Calculated properties

Nb1 S4 Sn1 [P2/m] / PBE+D3(BJ) / lattice parameter a 5.582 Å / b-axis length 3.497 Å / lattice constant c 6.448 Å / theoretical density 4.483 g/cm^3 / average nearest-neighbor distance ⟨dNN⟩ 2.492 Å / conventional unit cell angle β 90.70 deg
Cr1 Mo1 Se6 [Pm], at 1.5 GPa / rVV10 / lattice parameter a 5.788 Å / b-axis length 7.021 Å / lattice constant c 6.041 Å / theoretical density 4.800 g/cm^3 / average nearest-neighbor distance ⟨dNN⟩ 2.247 Å / shortest center-to-vertex distance in the Cr coordination polyhedron 2.147 Å
Cl6 Ir1 Ni1 [C2], -1.5% uniaxial strain along [100] / PBE+D3(BJ) / lattice parameter a 5.876 Å / b-axis length 10.38 Å / lattice constant c 5.924 Å / theoretical density 4.497 g/cm^3 / average nearest-neighbor distance ⟨dNN⟩ 2.329 Å / shortest center-to-vertex distance in the Cl coordination polyhedron 2.328 Å
ordered Rb0.5K0.5Au3S2 [Cm], -1.5% uniaxial strain along [001] / GGA-PBE / lattice parameter a 20.53 Å / b-axis length 4.453 Å / lattice constant c 8.383 Å / theoretical density 6.842 g/cm^3 / average nearest-neighbor distance ⟨dNN⟩ 2.497 Å / shortest center-to-vertex distance in the K coordination polyhedron 3.278 Å
β-Sb2O3, +1.5% biaxial strain in the (001) plane / GGA-PBEsol / lattice parameter a 4.977 Å / b-axis length 12.45 Å / lattice constant c 5.371 Å / theoretical density 5.820 g/cm^3 / average nearest-neighbor distance ⟨dNN⟩ 2.020 Å / shortest center-to-vertex distance in the Sb coordination polyhedron 2.008 Å [experimental value: Sb2O3 (Pccn): a = 4.911, b = 12.464, c = 5.412 Å (diffraction, on the paper's own axes); unstrained Sb2O3 (valentinite, Pccn): density = 5.7 g/cm³]
ordered PbSe0.4Te0.6 [C2/m], +0.5% biaxial strain in the (001) plane / GGA-PBEsol / lattice parameter a 14.16 Å / b-axis length 6.359 Å / lattice constant c 9.955 Å / theoretical density 8.271 g/cm^3 / average nearest-neighbor distance ⟨dNN⟩ 3.092 Å / shortest center-to-vertex distance in the Te coordination polyhedron 3.168 Å
Ba2 La1 Nb1 O6 [C2/m], -2.4% biaxial strain in the (010) plane / r²SCAN / lattice parameter a 10.27 Å / b-axis length 6.225 Å / lattice constant c 6.023 Å / theoretical density 6.350 g/cm^3 / average nearest-neighbor distance ⟨dNN⟩ 2.149 Å / shortest center-to-vertex distance in the La coordination polyhedron 2.328 Å
Hf2 Nb1 S8 Zr1 [P-3m1] / PBE+D3(BJ) / lattice parameter a 3.544 Å / lattice constant c 22.92 Å / theoretical density 5.311 g/cm^3 / average nearest-neighbor distance ⟨dNN⟩ 2.526 Å